r2SCAN meta-GGA gives an As atom occupying a S lattice site (AsS) in chalcopyrite AgGaS$_2$ [I$\bar{4}$2d, #122] (on 1 of 16 sublattice sites) an a of 5.763 Å, a cell length c of 10.45 Å, a mean dopant-site bond length (CN = 4) of 2.482 Å and a relative change in volume per atom of 0.818 %. GGA-PBE gives a S atom occupying a Sb lattice site (SSb) (next to 3 Al and 1 In) in InAlSb$_2$ [R3m, #160] (on 1 of 14 sublattice sites) an a of 4.511 Å, a cell length c of 22.38 Å, a mean dopant-site bond length (CN = 4) of 2.636 Å and a relative change in volume per atom of -0.883 %. Experimentally, Li2HfF6 (P-31m) has a = 4.969, c = 4.637 Å (Li2ZrF6 type). GGA-PBE predicts that Li2HfF6 [P-31m] has an a of 5.045 Å, a cell length c of 4.683 Å, a density ρ of 4.927 g/cc, a mean distance to the closest neighbouring atom of 2.032 Å and a minimum interatomic distance of 2.025 Å. GGA-PBEsol predicts that Hf$_2$N$_2$O [C2/m, #12] has an a of 13.55 Å, a b-axis length of 3.240 Å, a cell length c of 8.126 Å, a density ρ of 11.38 g/cc, a mean distance to the closest neighbouring atom of 2.116 Å and a conventional unit-cell parameter β of 100.3 degrees. r2SCAN meta-GGA predicts that a Ba atom occupying a Sr lattice site (BaSr) in SrPt$_2$ [Fd$\bar{3}$m, #227] (on 1 of 8 sublattice sites) has an a of 7.849 Å, a mean dopant-site bond length (CN = 16) of 3.318 Å and a relative change in volume per atom of 0.844 %. GGA-PBE gives Mo$_3$CrN$_4$ [P$\bar{6}$m2, #187] (remark: doubtful) an a of 2.818 Å and a cell length c of 11.18 Å. GGA-PBEsol gives an I atom occupying a Se lattice site (ISe) in pyrite-type CdSe$_2$ (on 1 of 16 sublattice sites) an a of 6.661 Å, an average distance from the impurity site to its closest neighbour of 2.927 Å and a relative change in volume per atom of 2.221 %. Measurements on Nb3Ga (Pm-3n) find a = 5.17 Å (annealed). r2SCAN meta-GGA gives A15 Nb3Ga [Pm-3n] an a of 5.164 Å, a density ρ of 8.405 g/cc, a mean distance to the closest neighbouring atom of 2.658 Å and a mean interatomic distance between gallium and its 12 nearest neighbouring atoms of 2.887 Å. GGA-PBE gives BaTiO$_3$ [Pm, #6] an a of 3.996 Å, a b-axis length of 3.996 Å and a cell length c of 4.227 Å. GGA-PBEsol gives VZrTiN$_3$ [P3m1, #156] an a of 3.040 Å and a cell length c of 7.378 Å. r2SCAN meta-GGA gives Hf substituting for La in CaCu5-type LaCu5 [P6/mmm] (16.7% Hf) an a of 5.081 Å, a cell length c of 4.073 Å, a mean dopant-site bond length (CN = 18) of 3.067 Å and a relative change in volume per atom of -2.533 %. GGA-PBE gives Ir substituting for Pd in CaPdBr6 [R-3] (1 in 4) an a of 6.720 Å, a cell length c of 18.43 Å, a mean dopant-site bond length (CN = 6) of 2.496 Å and a relative change in volume per atom of -0.145 %. r2SCAN meta-GGA predicts that CdZnS2 [P3m1] has an a of 3.966 Å and a cell length c of 6.581 Å. GGA-PBEsol predicts that a Si atom occupying an In lattice site (SiIn) in Sc$_3$InN$_4$ [P4/mmm, #123] (on 1 of 4 sublattice sites) has an a of 3.164 Å, a cell length c of 8.998 Å, a mean dopant-site bond length (CN = 6) of 2.057 Å and a relative change in volume per atom of -2.644 %. PBE+D3(BJ) predicts that a Sb atom occupying a Pt lattice site (SbPt) (next to 2 S and 4 Se) in PtSSe [C2/m, #12] (25% Sb substitution) has an a of 12.06 Å, a b-axis length of 3.671 Å, a cell length c of 6.370 Å, a mean dopant-site bond length (CN = 6) of 2.658 Å and a relative change in volume per atom of 7.689 %. r2SCAN meta-GGA predicts that a Si atom occupying an As lattice site (SiAs) (next to 1 Al, 1 As and 2 Ga) in GaAlAs$_2$ [P2/m, #10] (on 1 of 16 sublattice sites) has an a of 6.953 Å, a b-axis length of 4.022 Å, a cell length c of 7.090 Å, a mean dopant-site bond length (CN = 4) of 2.412 Å and a relative change in volume per atom of -0.344 %. r2SCAN+rVV10 predicts that an In atom occupying a Ge lattice site (InGe) (site 3 of 4) in Ge$_4$SSe$_3$ [Pm, #6] (on 1 of 16 sublattice sites) has an a of 4.521 Å, a b-axis length of 3.749 Å, a cell length c of 10.82 Å, a mean dopant-site bond length (CN = 3) of 2.785 Å and a relative change in volume per atom of -0.256 %. GGA-PBE gives an atomically thin sheet of ZrSe$_2$ an a of 3.802 Å, a mean distance to the closest neighbouring atom of 2.706 Å, a vertical height h between the lowest and highest atoms of 3.164 Å and a mean interatomic distance between selenium and its 3 nearest neighbouring atoms of 2.706 Å. GGA-PBEsol gives an Ir atom occupying a Pt lattice site (IrPt) in half-Heusler MnPtSn (12.5% Ir substitution) an a of 6.114 Å, a mean dopant-site bond length (CN = 8) of 2.622 Å and a relative change in volume per atom of -0.262 %. GGA-PBE predicts that Te substituting for Se in Sn2S3Se [Imm2] (1 in 4) has an a of 7.539 Å, a b-axis length of 7.690 Å, a cell length c of 10.69 Å, a mean dopant-site bond length (CN = 3) of 2.907 Å and a relative change in volume per atom of 1.780 %. GGA-PBE gives MgZnSe$_2$ [P6$_3$mc, #186] an a of 4.148 Å, a cell length c of 13.56 Å, a density ρ of 4.070 g/cc, a mean distance to the closest neighbouring atom of 2.512 Å and a minimum interatomic distance of 2.485 Å. GGA-PBE predicts that MgCdZn$_2$O$_4$ [Amm2, #38] has an a of 3.349 Å, a b-axis length of 7.975 Å, a cell length c of 8.352 Å, a density ρ of 4.934 g/cc, a mean distance to the closest neighbouring atom of 2.011 Å and a minimum interatomic distance of 1.991 Å. GGA-PBEsol predicts that an In atom occupying a Si lattice site (InSi) (site 2 of 4) in GeSi$_2$C$_2$Sn [P3m1, #156] (on 1 of 12 sublattice sites) has an a of 3.479 Å, a cell length c of 17.82 Å, an average distance from the impurity site to its closest neighbour of 2.185 Å and a relative change in volume per atom of 1.206 %. GGA-PBEsol gives CuRh$_2$N$_2$Cl$_2$ [R3m, #160] an a of 6.207 Å and a cell length c of 17.24 Å. GGA-PBEsol gives Cu substituting for Pd in PdCoSi4 [P4/mmm] (1 in 4) an a of 3.794 Å, a cell length c of 5.763 Å, a mean dopant-site bond length (CN = 8) of 2.431 Å and a relative change in volume per atom of -1.044 %. GGA-PBE predicts that an As atom occupying an O lattice site (AsO) (next to 2 Rh and 1 Ru) in RuRhO$_4$ [P2$_1$/c, #14] (12.5% As substitution) has an a of 5.583 Å, a b-axis length of 5.192 Å, a cell length c of 5.553 Å, a mean dopant-site bond length (CN = 3) of 2.169 Å and a relative change in volume per atom of 14.91 %. GGA-PBEsol gives an Al atom occupying a Sn lattice site (AlSn) in MoSnSi [P3$_2$12, #153] (11.1% Al substitution) an a of 4.902 Å, a cell length c of 6.933 Å, a mean dopant-site bond length (CN = 10) of 2.696 Å and a relative change in volume per atom of -1.353 %. GGA-PBE predicts that FePd [R-3m] has an a of 2.718 Å, a cell length c of 13.06 Å, a density ρ of 9.677 g/cc, a mean distance to the closest neighbouring atom of 2.683 Å and a minimum interatomic distance of 2.683 Å. When SnO2 (P42/mnm) is measured, the density is 6.99 g/cm³. GGA-PBEsol predicts that pyrite-type SnO$_2$ has an a of 5.117 Å, a density ρ of 7.470 g/cc, a mean distance to the closest neighbouring atom of 2.090 Å and a mean interatomic distance between tin and its 6 nearest neighbouring atoms of 2.090 Å. In experiments on PtTe2 (P-3m1), a = 4.026, c = 5.221 Å (diffraction) and the density is 10.16 g/cm³ (moncheite). r2SCAN+D3(BJ) gives PtTe2 [P-3m1] an a of 4.039 Å, a cell length c of 5.268 Å, a density ρ of 10.05 g/cc, a mean distance to the closest neighbouring atom of 2.700 Å and a mean interatomic distance between tellurium and its 3 nearest neighbouring atoms of 2.700 Å. DFT-LDA predicts that Sc$_3$AlN$_4$ [Cmmm, #65] has an a of 6.116 Å, a b-axis length of 8.717 Å and a cell length c of 3.070 Å. GGA-PBE predicts that an atomically thin sheet of Sn$_2$SSe has an a of 4.235 Å, a mean distance to the closest neighbouring atom of 2.643 Å, a vertical height h between the lowest and highest atoms of 2.755 Å and a mean interatomic distance between selenium and its 5 nearest neighbouring atoms of 2.936 Å.